Computed values

Task: estimate the HSE06+D3(BJ) result for trigonal TiMo3S6Te2 (P3m1).
Answer: calculated bandgap energy 0.00 eV

Measurements on unstrained In2O3 (corundum (α), R-3c) find an optical gap of 3.7 eV.
Q: What does DFT-HSE06 give for corundum-type indium oxide (R-3c) (shear strain of +4.5% between the [1-100] and [11-20] directions)?
A: The calculated bandgap energy is 2.70 eV.

Q: What does r2SCAN+rVV10 give for trigonal NiTe2O6F2 (P-3)?
A: The largest local magnetic moment (spin contribution) is 1.622 Bohr magnetons.

Task: estimate the rev-vdW-DF2 result for Mg2CdGeSe4 (Cm).
Answer: mean atomic volume 21.9 A^3/atom

Task: estimate the DFT-r2SCAN result for tetragonal Al4PNSb2 (I-42m).
Answer: electronic density of states near the Fermi level (within about 0.4 eV) 0.100 states/eV per atom

Task: estimate the DFT-r2SCAN result for tetragonal Pd6InSb (P4/mmm).
Answer: electronic density of states near the Fermi level (within about 0.2 eV) 0.292 states/eV per atom

Q: What does DFT-PBEsol give for hexagonal Nb4Ni3 (P6/mmm) (lattice parameters set to Nb4Au3 values)?
A: The electronic density of states near the Fermi level (within about 0.2 eV) is 1.293 states/eV per atom, the polycrystalline shear modulus in the Voigt-Reuss-Hill approximation is 62.16 GPa, the VRH Young's modulus is 147.8 GPa, the C11 is 156.1 GPa, the C12 is 25.43 GPa and the C13 is 33.84 GPa.

In experiments on MgSc2S4 (Fd-3m), the band gap is 3.0 eV (powder, 300 K, optical).
Task: estimate the HSE06+D3 result for rhombohedral magnesium scandium sulfide (MgSc2S4) (R-3m).
Answer: calculated smallest direct gap 3.322 eV, polycrystalline shear modulus in the Voigt-Reuss-Hill approximation 11.02 GPa, VRH Young's modulus 29.57 GPa, C11 71.67 GPa, C12 35.26 GPa and C13 21.67 GPa

Task: estimate the DFT-PBEsol result for orthorhombic Ta2W3Sn (Cmmm).
Answer: calculated bandgap energy 0.00 eV

Task: estimate the DFT-r2SCAN result for tetragonal Na2H4InO4Br (P4/nmm).
Answer: calculated bandgap energy 3.93 eV

Q: What does DFT-HSE06 give for trigonal MgPb3Sn2Se6 (P3m1)?
A: The calculated smallest direct gap is 0.377 eV.

Task: estimate the DFT-PBEsol result for Ti3Ru2Mg3 (P-62m).
Answer: ΔEf -0.17 eV/atom